Computed values

hcp yttrium in P63/mmc, No. 194, -1.5% biaxial strain in the (11-20) plane | PBEsol | electronic density of states near the Fermi level (within about 0.2 eV): 1.893 states/eV per atom | ⟨vF⟩: 2.680 10⁵ m/s | polarization-averaged intraband plasma energy: 4.246 eV | direction-averaged resistivity scaling figure of merit (ρ0λ): 9.757 10⁻¹⁶ Ω m² | strain energy: 3.966 meV atom⁻¹ | average in-plane stress (tensile positive): -1.348 GPa
L12 TaCo3 in Pm-3m, No. 221 | PBEsol | electronic density of states near the Fermi level (within about 0.2 eV): 0.969 states/eV per atom | ⟨vF⟩: 2.552 10⁵ m/s | polarization-averaged intraband plasma energy: 4.412 eV | direction-averaged resistivity scaling figure of merit (ρ0λ): 9.451 10⁻¹⁶ Ω m²
ordered Ta0.5Nb0.5 in P4/nmm, No. 129 | r2SCAN | electronic density of states near the Fermi level (within about 0.2 eV): 1.314 states/eV per atom | ⟨vF⟩: 5.347 10⁵ m/s | polycrystalline shear modulus in the Voigt-Reuss-Hill approximation: 45.52 GPa | Young's modulus (Voigt–Reuss–Hill average): 126.4 GPa | elastic modulus C11: 263.5 GPa | elastic modulus C12: 154.2 GPa
In2NSb in P-4m2, No. 115 | TPSS | electronic density of states near the Fermi level (within about 0.2 eV): 0.426 states/eV per atom | ⟨vF⟩: 5.282 10⁵ m/s
B2 ruthenium aluminide in Pm-3m, No. 221, at 2.5 GPa | PBE | electronic density of states near the Fermi level (within about 0.2 eV): 0.799 states/eV per atom | ⟨vF⟩: 5.531 10⁵ m/s | polarization-averaged intraband plasma energy: 7.766 eV | direction-averaged resistivity scaling figure of merit (ρ0λ): 5.574 10⁻¹⁶ Ω m²
A15 Nb3Si | PBEsol | electronic density of states near the Fermi level (within about 0.2 eV): 1.249 states/eV per atom | polycrystalline shear modulus in the Voigt-Reuss-Hill approximation: 91.69 GPa | Young's modulus (Voigt–Reuss–Hill average): 238.0 GPa | elastic modulus C11: 352.3 GPa | elastic modulus C12: 118.6 GPa | elastic modulus C44: 77.91 GPa
1T-palladium ditelluride, at 3 GPa | PBEsol | electronic density of states near the Fermi level (within about 0.2 eV): 0.473 states/eV per atom | ⟨vF⟩: 7.073 10⁵ m/s | polarization-averaged intraband plasma energy: 6.139 eV | ħω_p,ab: 6.291 eV | Drude plasma frequency for light polarized along c: 5.823 eV | direction-averaged resistivity scaling figure of merit (ρ0λ): 12.06 10⁻¹⁶ Ω m²; vs observed: PdTe2 (P-3m1) at ambient pressure: plasma energy = 4.5 eV (in the basal plane, 10 K, infrared reflectivity)
hexagonal palladium silicide | LDA | electronic density of states near the Fermi level (within about 0.2 eV): 0.224 states/eV per atom
TiMoN2 in P-6m2, on the lattice of HfMoN2 | PBE | electronic density of states near the Fermi level (within about 0.2 eV): 0.704 states/eV per atom | ⟨vF⟩: 2.264 10⁵ m/s
intermetallic NaAg2 in Fd-3m, No. 227, +1% biaxial strain in the (001) plane | r2SCAN | electronic density of states near the Fermi level (within about 0.2 eV): 0.271 states/eV per atom | polarization-averaged intraband plasma energy: 6.190 eV | ħω_p,ab: 6.199 eV | Drude plasma frequency for light polarized along c: 6.173 eV | direction-averaged resistivity scaling figure of merit (ρ0λ): 13.46 10⁻¹⁶ Ω m² | bulk resistivity × MFP, basal plane: 13.35 10⁻¹⁶ Ω m²
TiRuCN in P3m1, No. 156 | AM05 | electronic density of states near the Fermi level (within about 0.2 eV): 0.461 states/eV per atom | ⟨vF⟩: 2.984 10⁵ m/s
TaVN2 in Imm2 | PBEsol (remark: doubtful) | electronic density of states near the Fermi level (within about 0.2 eV): 0.095 states/eV per atom